Simulation summary

| Crystal | Space group | System | Method | Remark | Result | expt. |
|---|---|---|---|---|---|---|
| monoclinic As3Cd2PSi2 | C2 | - | r²SCAN+D4 | - | m_h* (harmonic average over directions) 0.195 m0 | - |
| orthorhombic BeGe2MgN4 | Ama2 | - | DFT-HSE06 | - | m_h* (harmonic average over directions) 0.891 m0 | - |
| Cs2N3Br | P4/mbm | - | DFT-r2SCAN | doubtful | m_h* (harmonic average over directions) 3.309 m0 | - |
| tetragonal Be2P2Ra | I4/mmm | - | DFT-PBEsol | doubtful: the gap is so narrow that the bands may be inverted | m_h* (harmonic average over directions) 0.183 m0 | - |
| KCaBrI2 | P21/m | - | DFT-r2SCAN | - | m_h* (harmonic average over directions) 1.532 m0 | - |
| monoclinic Bi2Sb4SeTe8 | C2/m | sheet, 1 layer thick | rVV10 | - | m_h* (harmonic average over directions) 0.479 m0 | - |
| YWN3 | C2/m | - | DFT-PBEsol | doubtful: the gap is so narrow that the bands may be inverted | m_h* (harmonic average over directions) 0.822 m0 | - |
| rhombohedral BiCs2I6In | R3 | - | AM05 | - | m_h* (harmonic average over directions) 0.059 m0 | - |
| HfTi2SiO8 | Imm2 | - | TM | - | m_h* (harmonic average over directions) 1.889 m0 | - |
| orthorhombic InMoO4 | Cmmm | - | DFT-r2SCAN | - | m_h* (harmonic average over directions) 1.457 m0; largest local magnetic moment (spin contribution) 0.625 μ_B | - |
| orthorhombic MgP2Sr2 | Cmc21 | - | rMGGAC | - | m_h* (harmonic average over directions) 0.745 m0 | - |
| monoclinic HgSSeZn | Cc | - | WC | doubtful: the gap is so narrow that the bands may be inverted | m_h* (harmonic average over directions) 0.079 m0 | - |
| monoclinic H4LuO4Sc3Se4 | Cm | - | BEEF-vdW | - | m_h* (harmonic average over directions) 0.691 m0 | - |
| monoclinic Br6Tl2Zr | C2/m | - | DFT-r2SCAN | - | m_h* (harmonic average over directions) 1.469 m0 | - |
| orthorhombic Br3CsPb | Cmcm | - | r²SCAN+D3(BJ) | - | m_h* (harmonic average over directions) 0.583 m0 | Br3CsPb (Pnma): hole mass = 0.24 m_e (single crystal, angle-resolved photoelectron spectroscopy) |
| Fr3Cu2AgSb2 | C2/m | - | DFT-r2SCAN | - | m_h* (harmonic average over directions) 0.807 m0; G_H 5.56 GPa; E_Hill 15.09 GPa; VRH Poisson's ratio 0.356; longitudinal sound velocity v_l (polycrystalline) 1.985 km/s; v_t (polycrystal) 0.938 km/s | - |
| monoclinic AlGa3O10Si2 | Cm | - | DFT-r2SCAN | doubtful: two programs disagree under PBEsol | m_h* (harmonic average over directions) 2.018 m0 | - |
| monoclinic Al3Ga2InN7Sc | Cm | - | DFT-r2SCAN | - | m_h* (harmonic average over directions) 1.142 m0; excess enthalpy over a mechanical mixture of Cm ScGa3Al3N7 and Cm ScIn3Al3N7 3.146 meV atom⁻¹ | - |
| rhombohedral Li5NaO6 | R32 | - | DFT-PBEsol | - | m_h* (harmonic average over directions) 2.004 m0; maximum zone-centre vibrational frequency of the computational cell 814.4 1/cm | - |
| CuIn2Se3Cl | Cm | - | TM | doubtful | m_h* (harmonic average over directions) 1.108 m0 | - |
| SrAu2SnSe3S | P1 | - | MVS | - | m_h* (harmonic average over directions) 0.431 m0 | - |
| Cs4IrS3O | P1 | - | DFT-r2SCAN | not the ground state | m_h* (harmonic average over directions) 3.435 m0; G_H 7.25 GPa; E_Hill 19.10 GPa; maximum zone-centre vibrational frequency of the computational cell 651.5 1/cm; largest local magnetic moment (spin contribution) 1.151 μ_B; excess enthalpy over a mechanical mixture of C2/m Cs4IrO4 and C2/m Cs4IrS4 14.71 meV atom⁻¹ | - |
| rhombohedral GeSb2Se6Si | R3 | - | r²SCAN+D3(BJ) | - | m_h* (harmonic average over directions) 0.572 m0; G_H 15.34 GPa; E_Hill 39.04 GPa; excess enthalpy over a mechanical mixture of R-3 SiSbSe3 and R-3 GeSbSe3 -1.647 meV atom⁻¹; VRH Poisson's ratio 0.273 | - |
| orthorhombic GeO6Ti2 | C222 | - | revTPSS | - | m_h* (harmonic average over directions) 2.320 m0; maximum zone-centre vibrational frequency of the computational cell 1000 1/cm | - |